[BEEF-vdW] Al1 Fe1 Pt1 in P6_3/mmc, No. 194: volume = 14.3 Å³/atom
[MACE-MPA-0 (machine-learned potential)] Co2 Fe4 Mn1 Pt1 in I4/mmm, No. 139: volume = 12.4 Å³/atom
[DFT (PBEsol)] RbGeO in I4/mmm, at 3 GPa: volume = 22.6 Å³/atom
[WC] N1 Ti2 Zr1 in Cmmm, No. 65: volume = 14.8 Å³/atom
[DFT (r2SCAN)] ordered MgHfPt2Sb0.5As1.5 in C2, No. 5, under biaxial strain of -2.4% in the (001) plane: volume = 19.1 Å³/atom
[EAM (force field)] Ag1 Fe1 Pd2 in P4/mmm, No. 123: volume = 14.5 Å³/atom
[DFT (r2SCAN)] zinc telluride in P6_3/mmc, No. 194, at a pressure of 6 GPa: volume = 25.8 Å³/atom [experimental value: ZnTe (F-43m) at ambient pressure: volume 28.08 Å³/atom (diffraction)]
[PET-OMat-S (machine-learned potential)] Ge1 Hf2 In1 in P4/mmm, No. 123: volume = 20.2 Å³/atom
[DFT (r2SCAN)] Ir1 Ti3 in Fm-3m, No. 225 (remark: not the ground state): volume = 15.7 Å³/atom [experimental value: Ir1 Ti3 (Pm-3n): volume 15.64 Å³/atom (diffraction)]
[DFT (PBEsol)] LiAgGa2Se4 in I-4: volume = 23.6 Å³/atom
[PET-OMAD-S (machine-learned potential)] Al2 Cu1 Ni1 in P4/mmm, No. 123, under biaxial strain of +2% in the (001) plane: volume = 12.4 Å³/atom
[DFT (PBEsol)] potassium cobalt fluoride in P4/mmm, No. 123 (remark: doubtful: it relaxed to a cell whose proportions differ from the given one's by over 8%): volume = 13.0 Å³/atom [experimental value: KCoF3 (Pm-3m): volume 13.49 Å³/atom (diffraction)]
[MS-PBEl] Ir2 Mn1 Zn1 in Fm-3m, No. 225 (remark: not the ground state): volume = 13.3 Å³/atom
[PET-MAD-S 1.6+D3(BJ) (machine-learned potential)] F2 H2 Sn1 in C2/c, No. 15 (remark: doubtful: it relaxed to a cell whose proportions differ from the given one's by over 8%): volume = 13.8 Å³/atom
[hybrid DFT (HSE06)] Be1 Cd7 S6 Se2 in P3m1, No. 156: volume = 24.9 Å³/atom
[PET-OMAD-S (machine-learned potential)] Mg2CuGaSe4 in I-4, at 6 GPa: volume = 21.7 Å³/atom